First-principles data

Fe3Co2Ni (P-3m1) was studied in vdW-DF-cx, where its DOS within ~0.2 eV of E<sub>F</sub> equals 1.245 states/eV per atom, its spin polarization P close to the Fermi level equals -76.61 % and its largest atomic spin magnetic moment equals 2.791 μB.

CaCu5-type lanthanum pentanickel (at p = 4 GPa) was studied in PBEsol, where its DOS within ~0.2 eV of E<sub>F</sub> equals 1.050 states/eV per atom, its spin polarization P close to the Fermi level equals -16.97 % and its largest atomic spin magnetic moment equals 0.317 μB.

NbSTe (P-3m1) was studied in optB88-vdW, where its DOS within ~0.2 eV of E<sub>F</sub> equals 0.783 states/eV per atom.

TiPbS<sub>2</sub>Se<sub>2</sub> (P3m1) (biaxially strained by +1.5% in the (0001) plane) was studied in LDA, where its DOS within ~0.2 eV of E<sub>F</sub> equals 0.297 states/eV per atom.

Within PBE, Mg<sub>2</sub>HgZnO<sub>4</sub> (P4mm) (strained +1.2% in shear between [110] and [001]) (remark: doubtful) is found to have a DOS within ~0.2 eV of E<sub>F</sub> of 0.034 states/eV per atom.

SmPtNiSi<sub>2</sub> (I4mm) was studied in PBEsol, where its DOS within ~0.2 eV of E<sub>F</sub> equals 1.961 states/eV per atom, its spin polarization P close to the Fermi level equals 79.66 % and its largest atomic spin magnetic moment equals 5.320 μB.

PtCd<sub>2</sub> (Fm-3m) was studied in PBEsol, where its DOS within ~0.2 eV of E<sub>F</sub> equals 0.309 states/eV per atom, its avg. Fermi velocity v<sub>F</sub> equals 10.52 10⁵ m/s, its polycrystalline shear modulus in the Voigt-Reuss-Hill approximation equals 15.70 GPa, its Hill-averaged Young's modulus equals 44.72 GPa, its single-crystal elastic constant C11 equals 118.8 GPa and its single-crystal elastic constant C12 equals 88.05 GPa.

Within MS2, AgSbPCl (Pm) (at p = 1.5 GPa) is found to have a DOS within ~0.2 eV of E<sub>F</sub> of 0.175 states/eV per atom.

Within TPSS, B2 NbRu (Pm-3m) is found to have a DOS within ~0.2 eV of E<sub>F</sub> of 1.600 states/eV per atom and an avg. Fermi velocity v<sub>F</sub> of 3.326 10⁵ m/s.

Within PBE, TaSi<sub>3</sub>C<sub>2</sub>Ge<sub>2</sub> (P3m1) is found to have a DOS within ~0.2 eV of E<sub>F</sub> of 0.215 states/eV per atom.

Within PBEsol, PbHg<sub>3</sub>SeTe<sub>3</sub> (P4/mmm) (remark: doubtful) is found to have a DOS within ~0.2 eV of E<sub>F</sub> of 0.478 states/eV per atom.

Within LDA, Ti2SiTe6 (C2/m) (+2% biaxial strain in the (001) plane) is found to have a DOS within ~0.2 eV of E<sub>F</sub> of 0.475 states/eV per atom.

When BaMnSb2 (I4/mmm) is measured, the ordered moment is 3.95 μB (for Mn, at 4 K, by neutron diffraction, on a single crystal). BaMnSb<sub>2</sub> (I4/mmm) (biaxially strained by +2.4% in the (001) plane) was studied in PBEsol (remark: not the ground state), where its DOS within ~0.2 eV of E<sub>F</sub> equals 0.729 states/eV per atom, its spin polarization P close to the Fermi level equals -12.66 % and its largest atomic spin magnetic moment equals 3.697 μB.

Within PBEsol+D3(BJ), Cu2C (Pnnm) is found to have a DOS within ~0.2 eV of E<sub>F</sub> of 0.476 states/eV per atom.

GaBNP (P3m1) was studied in rev-vdW-DF2, where its DOS within ~0.2 eV of E<sub>F</sub> equals 0.152 states/eV per atom and its avg. Fermi velocity v<sub>F</sub> equals 11.93 10⁵ m/s.

NiCoO<sub>2</sub> (R-3m) (cell parameters taken from PtCoO<sub>2</sub>) was studied in PBEsol (remark: doubtful), where its DOS within ~0.2 eV of E<sub>F</sub> equals 0.779 states/eV per atom and its spin polarization P close to the Fermi level equals -7.69 %.

Within PBE, MoB (I41/amd) (-1.6% biaxial strain in the (001) plane) (remark: doubtful: the average over energy may be far from the value at the Fermi level itself, and can even change the other way) is found to have a DOS within ~0.2 eV of E<sub>F</sub> of 0.312 states/eV per atom.

Within r2SCAN, Ru<sub>2</sub>NiSi<sub>6</sub> (Immm) is found to have a DOS within ~0.2 eV of E<sub>F</sub> of 0.310 states/eV per atom.

Within optB88-vdW, RuIrGeSi (P4mm) (biaxially strained by -0.5% in the (001) plane) is found to have a DOS within ~0.2 eV of E<sub>F</sub> of 0.501 states/eV per atom, an avg. Fermi velocity v<sub>F</sub> of 4.708 10⁵ m/s, a strain-induced change in total energy of 0.597 meV atom⁻¹ and an average in-plane stress (σ<sub>xx</sub> + σ<sub>yy</sub>)/2 (tensile > 0) of -1.651 GPa.

Within PBEsol, ordered Cs<sub>0.75</sub>Rb<sub>0.25</sub> (Fm-3m) (biaxially strained by +1% in the (111) plane) is found to have a DOS within ~0.2 eV of E<sub>F</sub> of 1.074 states/eV per atom, an avg. Fermi velocity v<sub>F</sub> of 4.486 10⁵ m/s, a strain-induced change in total energy of 0.341 meV atom⁻¹ and an average in-plane stress (σ<sub>xx</sub> + σ<sub>yy</sub>)/2 (tensile > 0) of 0.051 GPa.

Within PBE, SiC (carborundum) (P-6m2) is found to have a DOS within ~0.2 eV of E<sub>F</sub> of 0.285 states/eV per atom, an avg. Fermi velocity v<sub>F</sub> of 10.77 10⁵ m/s and a total energy with respect to the P3m1 structure of 1078 meV atom⁻¹.

A nanosheet of ZrVSe<sub>2</sub>Te<sub>2</sub> was studied in LDA, where its DOS within ~0.2 eV of E<sub>F</sub> equals 0.680 states/eV per atom and its spin polarization P close to the Fermi level equals 30.44 %.

CaCd<sub>2</sub> (Imma) was studied in LDA, where its DOS within ~0.2 eV of E<sub>F</sub> equals 0.621 states/eV per atom.

Within PBE, NaSrSn<sub>2</sub>O<sub>6</sub> (Cmmm) (cell parameters taken from NaSrNb<sub>2</sub>O<sub>6</sub>) (remark: doubtful) is found to have a DOS within ~0.2 eV of E<sub>F</sub> of 0.596 states/eV per atom.